cubic RbCaF3: calculated and measured properties

Debye temperature: expt.: 358.7 K (cubic perovskite, 298 K, from elastic constants, from Hill-average sound velocities, ultrasonic pulse) | calculated: PET-OMat-S (machine-learned potential) 352.9 K; LDA 381.2 K; PBE+D3 378.2 K; r²SCAN 374 K; PBE 354 K; PBEsol 364.9 K; PET-MAD-S 1.6+D3(BJ) (machine-learned potential) 359.5 K
Density: expt.: 3.429 g/cm³ (cubic perovskite, 298 K, X-ray density) | calculated: r2SCAN+rVV10 3.5 g/cm³; PBE 3.29 g/cm³; r2SCAN0 3.47 g/cm³; r²SCAN 3.44 g/cm³; HSE06 3.37 g/cm³
Melting point: expt.: 1383 K; 1102 °C, or 1375 K | calculated: PET-MAD, by thermodynamic integration, by a universal potential 1323 K
Longitudinal speed of sound: expt.: 5.028 km/s (perovskite, 298 K, Hill average of measured single-crystal constants, ultrasonic pulse) | calculated: LDA 5.369 km/s; PBE 4.996 km/s; PET-MAD-S 1.6+D3(BJ) (machine-learned potential) 5.138 km/s; PBE+D3 5.307 km/s; PET-OMat-S (machine-learned potential) 5.005 km/s; PBEsol 5.138 km/s; r²SCAN 5.25 km/s
Poisson's ratio: expt.: 0.27 (perovskite, 298 K, Hill average of measured single-crystal constants, ultrasonic pulse) | calculated: r2SCAN+rVV10 0.274; HSE06 0.266; r2SCAN+D4 0.272; BLYP 0.264; B3LYP 0.266; PBE 0.266; optB86b-vdW 0.267; PBE0 0.266; revTPSS 0.261; LDA 0.288; PBEsol 0.273; vdW-DF2 0.268; r²SCAN 0.271; AM05 0.264
Band gap: expt.: 10.9 eV; 10.8 eV (perovskite, impurity luminescence excitation spectrum) | calculated: PBEsol 6.48 eV; rVV10 6.22 eV; PBE 6.41 eV; GW (G0W0@PBEsol) 10.15 eV; r2SCAN+D3 7.50 eV; GW (G0W0@PBE) 10.06 eV; BLYP 6.36 eV; rev-vdW-DF2 6.50 eV; HSE06 8.68 eV; r²SCAN 7.44 eV; HSEsol 8.55 eV; WC 6.36 eV; PBE0 9.35 eV; LDA 6.60 eV